hexagonal lithium strontium orthophosphate in P6<sub>3</sub> / r2SCAN+rVV10 / net magnetic moment μ: 0.00 μB/atom
RbGeBr<sub>3</sub> (rubidium germanium tribromide) in Cc / hybrid DFT (HSE06) / theoretical energy band gap: 2.01 eV [experiment: RbGeBr3 (perovskite): band gap = 2.74 eV]
CaHf<sub>2</sub>LiSn<sub>2</sub> in P-4m2 / DFT (PBE) / mass density: 7.62 g/cc / ΔE vs. competing phases: 255 meV/atom / crystal binding energy relative to isolated atoms: 3.98 eV atom⁻¹ / electronic DOS g(E<sub>F</sub>): 0.61 per eV per atom
YAl2 in Fd-3m / DFT (r2SCAN) / formation energy from the elements: -0.58 eV atom⁻¹ [experiment: formation enthalpy = -160.4 kJ/mol, or -0.5542 eV/atom (Calvet calorimetry)]
La3Cu4Ge4 in Immm / DFT (PBEsol) / volume per atom: 19.6 Å³/atom
Rh6IrPt4 in C2/m / DFT (r2SCAN) / mass density: 16.75 g/cc / ΔE vs. competing phases: 10 meV/atom / crystal binding energy relative to isolated atoms: 5.71 eV atom⁻¹ / electronic DOS g(E<sub>F</sub>): 1.36 per eV per atom
Li<sub>2</sub>PbPd in F-43m / DFT (r2SCAN) / volume per atom: 16.9 Å³/atom
CeRh<sub>2</sub>Si<sub>2</sub> in I4/mmm / DFT (PBE) / volume per atom: 16.9 Å³/atom
MgSSeZn in P3m1 / DFT (r2SCAN) / r2SCAN high-frequency relative permittivity: 4.92
PbI<sub>2</sub> (lead diiodide) in R3m / G0W0 with the Bethe-Salpeter equation (from r2SCAN) (remark: estimated for the indirect exciton, with the direct one at 3.50 eV) / theoretical G0W0+BSE optical gap: 3.23 eV [experiment: PbI2 (P-3m1): band gap = 2.3 eV]
CoCuLa in P-6m2 / DFT (r2SCAN) / mass density: 7.13 g/cc / ΔE vs. competing phases: 154 meV/atom / crystal binding energy relative to isolated atoms: 4.15 eV atom⁻¹ / electronic DOS g(E<sub>F</sub>): 0.43 per eV per atom
WS<sub>2</sub> doped to 10^20.3 cm⁻³ with niobium and grown at 1100 °C with the anion chemical potential a fraction 0 of the way from the anion-poor to the anion-rich limit / r2SCAN (remark: in holes, at the solubility limit) / doping limit in cm⁻³ (log10): 20.37